formula  space group  system  theory  remark  result  expt.
rhombohedral MgZn3O4  R3m  neutral zinc-site vacancy (site 3 of 3), 32 atoms/cell  PBE  -  net spin magnetization integrated over the cell 1.925 μB; maximum site-projected spin moment 0.343 μB  -
orthorhombic WTiSi2  Imm2  neutral oxygen at an interstitial site, 32-site supercell, all Δμ = 0 relative to the elemental phases  PBEsol  doubtful: it includes the strain energy of another functional's geometry  ΔE_f -1.0 eV  -
orthorhombic FeB2  Pnma  (100)-oriented surface, film thickness 9.6 Å  PBEsol  -  computed VBM–CBM gap 0.0 eV  -
trigonal Be2YTaSi2  P-3m1  -  revPBE  -  computed VBM–CBM gap 0.0 eV  -
rhombohedral CeZrO2S2  R3m  two-dimensional crystal, 1 monolayer  PBE+D3(BJ)  -  formation energy from the elements -2.5 eV atom⁻¹  -
2H-WTe2  -  two-dimensional crystal, 1 monolayer  MS2  -  effective mass of electrons 0.30 m0  -
monoclinic In2AlPSb2  Cm  -  PBEsol  -  bulk elastic modulus 54 GPa  -
rhombohedral LiBiO3  R-3  -  SevenNet-l3i5 (machine-learned potential)  -  G_Hill 16.65 GPa; polycrystalline Young's modulus (Hill) 45.93 GPa; elastic stiffness constant C11 154.6 GPa; elastic stiffness constant C12 73.39 GPa; elastic stiffness constant C13 22.73 GPa; elastic stiffness constant C33 78.64 GPa  -
monoclinic W4Mo  C2/m  manganese atom occupying a tungsten lattice site (next to 8 W), site fraction 1/28  PBEsol  -  length of lattice vector a 3.143 Å; lattice parameter b 22.22 Å; cell length c 2.721 Å; ⟨d⟩ from the doped site to its 8 NNs 2.708 Å; ΔV_atom/V_atom -0.681 %  -
CuAg3  Pm-3m  -  PET-MAD-S 1.6 (machine-learned potential)  -  Debye temperature from elastic constants 280.2 K  -
monoclinic Ge3Si3N8  Pm  neutral silicon-site vacancy (site 3 of 3), 28-site supercell, all Δμ = 0 relative to the elemental phases  PBE  doubtful: it includes the strain energy of another functional's geometry  ΔE_f 10.7 eV  -
perovskite MgGeO3  Pnma  (100)-oriented surface, film thickness 5.1 Å  PBEsol  -  IP 6.2 eV  -
orthorhombic Nb2O5  Pbam  tungsten atom occupying a niobium lattice site, site fraction 1/8  LDA  doubtful: it includes the strain energy of another functional's geometry  substitutional energy 2.4 eV  -
L10 CoPt  P4/mmm  neutral platinum-site vacancy, 32 atoms/cell  LDA  -  DOS within ~0.4 eV of E_F 1.365 states/eV per atom; spin polarization around the Fermi energy -47.49 %; net spin magnetization integrated over the cell 33.59 μB; maximum site-projected spin moment 1.773 μB  -
orthorhombic Pt10AuAlP2  Pmmm  neutral platinum-site vacancy (12-fold site), 28-site supercell, all Δμ = 0 relative to the elemental phases  PW91  doubtful: it includes the strain energy of another functional's geometry  ΔE_f 0.9 eV  -
TiN  -  (110)-oriented surface, film thickness 9.0 Å  PBE  -  DOS within ~0.2 eV of E_F 0.405 states/eV per atom  -
TaSi2  P3112  -  r2SCAN  -  DOS within ~0.4 eV of E_F 0.289 states/eV per atom  -
monoclinic Mg2ZnO3  C2/m  neutral oxygen-site vacancy (next to 6 Mg), biaxial ε_∥ = -1% in (11-20) ({110} in cubic indices), 24 atoms/cell  PBEsol  -  average nearest-neighbor outward relaxation at the defect site 0.012 Å; displacement d_max of the most displaced host atom 0.015 Å  -
Si4Ge3C  P-43m  Bi substituting for Ge, 1 in 24  PBE+D3(BJ)  -  DOS within ~0.4 eV of E_F 0.115 states/eV per atom  -
monoclinic CoAl7  P2/m  (110)-oriented surface, film thickness 4.8 Å  PET-OMat-S (machine-learned potential)  -  surface formation energy 0.7 J/m^2  -
TiZrS2Se2  P-3m1  neutral Zr vacancy, 24-atom cell, from the pure elements  r2SCAN+rVV10  -  ΔE_f 7.8 eV  -
cubic NiO  Fm-3m  -  PBE  not the ground state; doubtful  V/N 9 A^3/atom  volume 9.11 Å³/atom (diffraction)
Hf2RuNi  Fm-3m  -  SevenNet-l3i5 (machine-learned potential)  -  bulk elastic modulus 179 GPa  -
tetragonal Al2BP3  I-4m2  -  PBEsol  -  length of lattice vector a 3.597 Å; cell length c 16.05 Å; calculated density 2.522 g cm⁻³; mean nearest-neighbor separation 2.203 Å; shortest interatomic distance 2.090 Å  -